compound	space group	system	functional	remark	result	experiment
rhombohedral Ir<sub>3</sub>S<sub>8</sub>	#148	selenium atom occupying a sulfur lattice site (4-fold site), on 1 of 24 sublattice sites	DFT-HSE06	doubtful: the cells may differ in a second way, such as a distortion that only some of them made, so their differences needn't come from the stated change	density of states within about 0.4 eV of the Fermi level 0.115 states/eV per atom	-
monoclinic Al<sub>2</sub>InSb<sub>3</sub> (010) surface	#9	film 6.7 angstroms in thickness	HISS+SOC	-	theoretical smallest direct gap 0.957 eV	-
Ca4PdIn	C2/c	(100) surface, 8.5 Å film	PET-MAD-S 1.6 (machine-learned potential)	-	surface energy 0.65 J/m²	-
orthorhombic GaIn<sub>2</sub>As<sub>2</sub>Sb	#25	-	DFT-r2SCAN	-	lattice constant a 4.311 Å; lattice constant b 4.329 Å; lattice constant c 18.40 Å	-
monoclinic titanium trisulfide	#11	chromium atom occupying a sulfur lattice site (site 3 of 3), on 1 of 24 sublattice sites	rVV10	-	theoretical gap between filled and empty levels 0.186 eV	-
monoclinic AlMg<sub>2</sub>NaSeS<sub>3</sub>	#8	-	DFT-PBEsol	-	mean distance from Mg to its 4 nearest neighbours 2.493 Å	-
UCoO4	Imma	-	DFT-PBEsol	-	lattice constant a 6.476 Å; lattice constant b 6.831 Å; lattice constant c 6.276 Å	a = 6.497, b = 6.952, c = 6.497 Å (diffraction, on the paper's own axes)
orthorhombic ordered Cd<sub>0.5</sub>Zn<sub>0.5</sub>Se (100) surface	#31	film 4.1 angstroms in thickness	DFT-r2SCAN	-	ionization potential 6.20 eV	-
tetragonal SnPd<sub>4</sub>Ba<sub>2</sub>Sb<sub>3</sub>	#115	neutral antimony monovacancy (5-fold site), 30-atom supercell	rev-vdW-DF2	-	density of states within about 0.4 eV of the Fermi level 0.478 states/eV per atom	-
α-sodium monouranate	-	nitrogen atom occupying an oxygen lattice site (5-fold site), dopant: N, 3.12%	DFT-HSE06	-	theoretical gap between filled and empty levels 1.942 eV; net spin moment of the cell 1 μB; largest spin moment on one atom 0.513 μB	-
tetragonal yttrium fluoroselenide (100) surface	#129	film 11.5 angstroms in thickness	EV93	-	electron affinity 3.14 eV	-
hexagonal IrSc<sub>6</sub>Se<sub>2</sub>	#189	-	PET-OMAD-S (machine-learned potential)	-	volume 19.5 Å³ per atom	-